Calculated properties

r2SCAN+D4 gives RbO2Cl (Cmcm, #63) a cell volume per atom of 19.6 Å3/atom.
Stillinger-Weber (force field) gives Cd5S3Te2 (I-4m2, #119) a cell volume per atom of 28.2 Å3/atom.
SevenNet-0 (machine-learned potential) predicts that Sr2ZnAl7 (P-4m2, #115) has a cell volume per atom of 22.2 Å3/atom.
Stillinger-Weber (force field) predicts that Cd4HgSeTe4 (I-4, #82) (-2.4% uniaxial strain along [110]) has a cell volume per atom of 32.3 Å3/atom.
PET-OMAD-S (machine-learned potential) gives TiTaNb2Ge2 (P4mm) a cell volume per atom of 16.6 Å3/atom.
r2SCAN+D3(BJ)-ATM+SOC gives cubic SiP2 a cell volume per atom of 15.4 Å3/atom. In the lab, it shows a volume of 15.36 Å³/atom (diffraction).
hybrid DFT (HSE06) predicts that Sr2PtO4 (Cmmm) has a cell volume per atom of 16.7 Å3/atom.
DFT-PBEsol gives CsNaLiTaS4 (I-4, #82) (at 1 GPa) a cell volume per atom of 25.9 Å3/atom.
BLYP predicts that SrZn3Si (I4mm, #107) has a cell volume per atom of 20.8 Å3/atom.
DFT-PBEsol gives IrNi2Cu (P4/mmm, #123) a cell volume per atom of 11.6 Å3/atom.
hybrid DFT (HSE06) gives Ca2Pd3Au (R-3m, #166) a cell volume per atom of 19.7 Å3/atom.
PET-OMAD-S+D3(BJ) (machine-learned potential) predicts that Mg2Zn3O5 (I4/mmm, #139) has a cell volume per atom of 9.4 Å3/atom.
BEEF-vdW predicts that KSbSe2 (C2/c, #15) has a cell volume per atom of 35.7 Å3/atom. Experimentally, KSbSe2 (P-1) has a volume of 30.48 Å³/atom (diffraction).
hybrid DFT (HSE06) predicts that β-Sn3N4 (P63/m) has a cell volume per atom of 16.5 Å3/atom.
DFT (r2SCAN) gives Hf4CN3 (Pmmm) a cell volume per atom of 11.8 Å3/atom.
SOGGA predicts that ZrNiCuSi2 (I-4m2, #119) (-1.2% uniaxial strain along [100]) has a cell volume per atom of 13.5 Å3/atom.
MACE-MPA-0+D3(BJ) (machine-learned potential) gives TaS2H (R3m, #160) a cell volume per atom of 14.9 Å3/atom.
DFT-PBEsol gives MgAl8 (I4/mmm, #139) a cell volume per atom of 16.8 Å3/atom.
HISS gives Cd5NiO6 (C2/m, #12) a cell volume per atom of 12.2 Å3/atom.
DFT (r2SCAN) predicts that Ba2Nb2O7 (C2/m, #12) (+3% uniaxial strain along [010]) has a cell volume per atom of 20.5 Å3/atom.
DFT (r2SCAN) gives RaO (P6_3/mmc, #194) a cell volume per atom of 22.7 Å3/atom.
vdW-DF-cx gives RbCuS (P6_3/mmc, #194) a cell volume per atom of 22.8 Å3/atom.
DFT-PBEsol gives Ag2YInI6 (R3, #146) a cell volume per atom of 35.6 Å3/atom.
DFT-PBEsol predicts that Sn4SSe3 (Pmmm, #47) has a cell volume per atom of 25.7 Å3/atom.